CoNiSi2(010) surface (space group Pmc21, no. 26), 5.8 Å thick film
functional: DFT (PBE)
workfunction: 4.3 eV

KCO2(010) surface (space group Pbam, no. 55), 16.6 Å thick film
functional: DFT (PBE)
workfunction: 3.9 eV

NbS2 (space group P42/mnm), (100) surface, 6.0 Å film
functional: DFT (PBEsol)
workfunction: 5.1 eV

Hf2Ni2Al (space group P4/mbm), (100) surface, 3.5 Å film
functional: DFT (LDA)
workfunction: 3.5 eV

Ti, (10-10) film, around 10 Å in thickness
functional: RPBE
workfunction: 2.9 eV

rutile-type RuO2(001) surface, 7.7 Å thick film
functional: DFT (r2SCAN)
workfunction: 4.4 eV
experiment: RuO2 (P42/mnm): work function = 4.9 eV

BiSb3Se4Te2, neutral Sb vacancy (site 3 of 3) in a sheet, 20-atom cell
functional: DFT (LDA)
remark: doubtful
workfunction: 5.8 eV

C14 TaCo2(10-10) surface (space group P63/mmc, no. 194), 12.4 Å thick film
functional: r²SCAN+rVV10
remark: doubtful
workfunction: 4.4 eV

Na(0001) surface (space group P63/mmc, no. 194), 9.3 Å thick film
functional: RPBE
workfunction: 2.9 eV
experiment: Na (Im-3m): work function = 2.75 eV (very pure sample)

PdSe2 (space group Pa-3), (001) surface, 6.2 Å film
functional: DFT (LDA)
workfunction: 5.4 eV
experiment: PdSe2 (puckered pentagonal layered, Pbca): work function = 4.88 eV (film, 20 layers, Kelvin probe force microscopy)

epsilon-CoSi(001) surface, 4.4 Å thick film
functional: RPBE
workfunction: 4.5 eV
experiment: CoSi (P213): work function = 4.87 eV (polycrystal)

rock-salt TiN(001) surface, 4.2 Å thick film
functional: vdW-DF
workfunction: 2.4 eV
experiment: TiN (Fm-3m): work function = 3.74 eV

Nb4C3(11-20) surface (space group R3m, no. 160), 7.8 Å thick film
functional: DFT (PBE)
workfunction: 3.7 eV

MgHg2(001) surface (space group C2/m, no. 12), 20.3 Å thick film
functional: DFT (r2SCAN)
remark: doubtful: the cells may differ in a second way, such as a distortion that only some of them made, so their differences needn't come from the stated change
workfunction: 4.0 eV

Pt4InSb (space group C2/m), (010) surface, 4.0 Å film
functional: DFT (PBEsol)
workfunction: 4.9 eV

MoReS4 (space group Pmma, no. 51), sheet, N = 3 layers
functional: PBE+D3(BJ)
workfunction: 4.4 eV

LiCoAs(001) surface (space group P4/nmm, no. 129), 6.1 Å thick film
functional: DFT (LDA)
workfunction: 2.9 eV

Ni3Sn(100) surface (space group Pmmn, no. 59), 6.3 Å thick film
functional: DFT (PBEsol)
workfunction: 4.9 eV

WMo2(001) surface (space group Fmmm, no. 69), 6.7 Å thick film
functional: DFT (PBE)
workfunction: 4.3 eV

eta-TiNi3 (space group P63/mmc), (0001) surface, 10.3 Å film
functional: DFT (r2SCAN)
workfunction: 5.2 eV

L21 AuAgZn2(110) surface, 4.4 Å thick film
functional: DFT (PBEsol)
workfunction: 4.5 eV

CoPtGeSi(100) surface (space group Pmn21, no. 31), 3.5 Å thick film
functional: DFT (PBEsol)
workfunction: 4.7 eV

ZrWC2(11-20) surface (space group P-6m2, no. 187), 7.6 Å thick film
functional: DFT (PBEsol)
workfunction: 3.4 eV

ZrPtSi(001) surface (space group Pnma, no. 62), 15.1 Å thick film
functional: DFT (PBEsol)
workfunction: 4.0 eV